MgTe3Zn2 (P3m1) by GLLB-SC -> theoretical lowest direct bandgap 2.204 eV
CdS (R3m) by evGW@r²SCAN -> theoretical lowest direct bandgap 2.473 eV; vs experiment: CdS (P63mc): band gap = 2.4 eV (bulk)
Ca2AuSb (Fm-3m) by optB86b-vdW -> theoretical lowest direct bandgap 0.262 eV
O6PbSnSr2 (P21/c), pressure: 12 GPa by HSE06 -> theoretical lowest direct bandgap 2.953 eV
SnSi2Ge3 (I-4m2) by LC-ωPBE -> theoretical lowest direct bandgap 5.218 eV
MgTiN2 (R-3m), at 3 GPa by r²SCAN -> theoretical lowest direct bandgap 1.760 eV
AgGaGeSe4 (I-4), ε_[100] = +1.2%, uniaxial by evGW0@r²SCAN -> theoretical lowest direct bandgap 2.427 eV; vs experiment: unstrained Ag0.5Ga0.5Ge0.5Se2 (alloy, I-42d): band gap = 2.01 eV (UV-Vis diffuse reflectance)
NaO2Cl (C2/c), +0.5% uniaxial strain along [001] by HSE06 -> theoretical lowest direct bandgap 4.292 eV
N9Sb (R-3) by evGW@r²SCAN -> theoretical lowest direct bandgap 5.339 eV
AgBr6GeTl (P312) by DD-RSH-CAM -> theoretical lowest direct bandgap 2.309 eV
Hf3PtSe8 (P-3m1), +1.6% isotropic strain within the (0001) plane by rVV10 -> theoretical lowest direct bandgap 0.882 eV
Al5As6Ga (P3m1) by HSE06 -> theoretical lowest direct bandgap 2.192 eV
half-Heusler HfPtPb (F-43m) by r²SCAN0 -> theoretical lowest direct bandgap 2.312 eV
ordered Cs0.5Na0.5MgSb0.25As0.75 (I4mm), -2.4% isotropic strain within the (001) plane by WC -> theoretical lowest direct bandgap 0.980 eV
Al6As5Sb (P3m1), -3% isotropic strain within the (0001) plane by r²SCAN -> theoretical lowest direct bandgap 1.235 eV
ordered Ge0.5Si0.5C (P-4m2), pressure: 2.5 GPa by GFN1-xTB (tight binding) -> theoretical lowest direct bandgap 3.162 eV
Al2GeMgN4 (I-42m) by AM05 -> theoretical lowest direct bandgap 3.267 eV
Cd3S2Se (Cmc21) by GW (G₀W₀@HSE06) -> theoretical lowest direct bandgap 2.315 eV
AlGaInP3 (P3m1) by HSE06 -> theoretical lowest direct bandgap 1.990 eV
InGa4PAs4 (R3m), at 1 GPa by HSE06 -> theoretical lowest direct bandgap 0.992 eV
Si (C2/m), +1.5% isotropic strain within the (001) plane by HSE06 -> theoretical lowest direct bandgap 0.936 eV; vs experiment: unstrained Si (Fd-3m): smallest direct gap = 3.4 eV (300 K)
ordered Mg0.5Cd0.25Zn0.25O (P3m1) by B1WC -> theoretical lowest direct bandgap 2.269 eV
RbY2TlSe4 (P-6m2) by HSE06 -> theoretical lowest direct bandgap 3.328 eV, hole eff. mass (directional harmonic avg.) 0.708 mₑ
BaS (P63/mmc) by HSE06 -> theoretical lowest direct bandgap 3.187 eV; vs experiment: BaS (NaCl structure, Fm-3m): smallest direct gap = 3.94 eV (2 K, at X)